With DFT (PBEsol), we obtain for a neutral Rh vacancy in cubic V<sub>6</sub>RhPd in Pm-3 (supercell size: 32 atoms, reference: pure elements) a ΔE<sub>f</sub> of 4.59 eV.
Calculations on IrCo in I41/amd with PET-OMat-S (machine-learned potential) yield a C<sub>44</sub> of 185.1 GPa, an isotropic Poisson ratio (VRH) of 0.181, an aggregate compressional wave velocity V<sub>P</sub> of 4.779 km/s, a polycrystalline transverse sound velocity of 2.983 km/s and a Θ<sub>D</sub> (elastic) of 420.9 K.
Calculations on the (100) facet of tetragonal Mg<sub>2</sub>YAu<sub>2</sub> in I4/mmm (t<sub>film</sub> = 4.0 Å) with HSE06 hybrid DFT yield a DOS near E<sub>F</sub> (about ±0.2 eV) of 0.618 states/eV per atom.
Calculations on tetragonal VZn<sub>2</sub>Ga in P4/mmm with DFT-LDA yield a DOS near E<sub>F</sub> (about ±0.4 eV) of 0.437 states/eV per atom.
With OFR2, we obtain for tetragonal MgIr<sub>4</sub> in I4/m a calculated bandgap energy of 0.00 eV.
With MS1, we obtain for rhombohedral Sc<sub>2</sub>MnTiO<sub>6</sub> in R3 a maximum local spin moment of 4.460 μ_B.
With HSE06 hybrid DFT, we obtain for the (100) facet of orthorhombic EuFeO<sub>3</sub> in Pnma (t<sub>film</sub> = 10.7 Å) (remark: not the ground state; doubtful: the run may have ended in a false, metastable or unconverged electronic or spin state) a calculated bandgap energy of 0.00 eV. In the lab, EuFeO3 (Pnma) shows a band gap of 2.5 eV (film, spectroscopic ellipsometry).
Calculations on a neutral phosphorus vacancy in RhMnBaP₂ in I-4m2, No. 119 (25 atoms per supercell) with HSE06 hybrid DFT yield a DOS near E<sub>F</sub> (about ±0.4 eV) of 0.421 states/eV per atom, a spin polarization near the Fermi level of 15.01 %, a net μ<sub>spin</sub> per cell of 15.9 μ_B and a maximum local spin moment of 3.906 μ_B.
With PBEsol+SOC, we obtain for tetragonal Ba<sub>2</sub>CoN<sub>2</sub> in I4/mmm a magnetic moment of 0.20 Bohr magnetons per atom.
Calculations on the (11-20) surface of Sr3NBi in P63/mmc (14.5 Å film) with HSE06 hybrid DFT (remark: doubtful: it includes the strain energy of another functional's geometry) yield a surface energy per unit area of 0.67 J m-2.
Calculations on Se at the Te position (6-fold site) in hexagonal Nb<sub>3</sub>Te<sub>4</sub> in P6<sub>3</sub>/m (1 of 16 replaced) with r2SCAN+rVV10+SOC yield a DOS near E<sub>F</sub> (about ±0.4 eV) of 0.397 states/eV per atom.
With DFT (PBEsol), we obtain for orthorhombic Nb<sub>6</sub>Mn<sub>5</sub>Ru in Immm a Θ<sub>D</sub> (elastic) of 437.9 K.
With r2SCAN+D3(BJ), we obtain for BaSe2O5 in C2/c a hole conductivity effective mass (directional harmonic mean) of 1.346 m₀.
Calculations on the (010) facet of monoclinic Ca<sub>3</sub>Pt<sub>4</sub>Ga<sub>2</sub> in C2/m (t<sub>film</sub> = 8.5 Å) with WC yield a vacuum work function of 3.35 eV.
With HSEsol, we obtain for the (010) surface of Cd3HgS3Se in Cm (4.2 Å film) (remark: doubtful: it includes the strain energy of another functional's geometry) a surface energy per unit area of 0.29 J m-2.
With r2SCAN meta-GGA, we obtain for Au substituting for Mo (11-fold site) in Mo3Al8 in C2/m (1 in 9) a DOS near E<sub>F</sub> (about ±0.4 eV) of 0.252 states/eV per atom.
Calculations on monoclinic YScAlInN<sub>4</sub> in P2/m with HSE06 hybrid DFT yield an average distance d<sub>avg</sub> from Sc to the 6 nearest atoms of 2.231 Å and an average distance d<sub>avg</sub> from Al to the 6 nearest atoms of 2.161 Å.
Calculations on Cl substituting for O in GdSnO in P4/nmm (1 in 8) with r2SCAN meta-GGA (remark: doubtful) yield a net μ<sub>spin</sub> per cell of 55.97 μ_B.
Calculations on rhombohedral LaYP<sub>2</sub> in R-3m with MACE-MPA-0 (machine-learned potential) yield a bulk modulus B<sub>0</sub> of 77 GPa.
With r2SCAN+rVV10, we obtain for the (10-10) surface of Ni6Zn2Ge in P-62m (11.7 Å film) a vacuum work function of 4.92 eV.
With HSE06 hybrid DFT, we obtain for F at the O position (site 2 of 2) in a sheet of MoO<sub>2</sub>Cl<sub>2</sub> (1 of 8 replaced) an IP of 7.18 eV.
Calculations on trigonal NaTl<sub>2</sub>CrCl<sub>6</sub> in P-3m1 with DFT (PBEsol) (remark: without LO-TO splitting) yield a highest phonon wavenumber at q = 0 (without LO–TO splitting) of 334 cm^-1.
Calculations on the (010) facet of orthorhombic ordered AgCl<sub>0.5</sub>Br<sub>0.5</sub> in Fmm2 (t<sub>film</sub> = 11.8 Å) with DFT (PBEsol) yield an electron affinity of 4.41 eV.
With PET-MAD-S 1.6 (machine-learned potential), we obtain for Sn at the Nb position (next to 9 Nb and 5 Ta) in monoclinic Ta<sub>2</sub>Nb<sub>5</sub> in C2/m (1 of 20 replaced) a substitution energy E<sub>sub</sub> of -0.56 eV.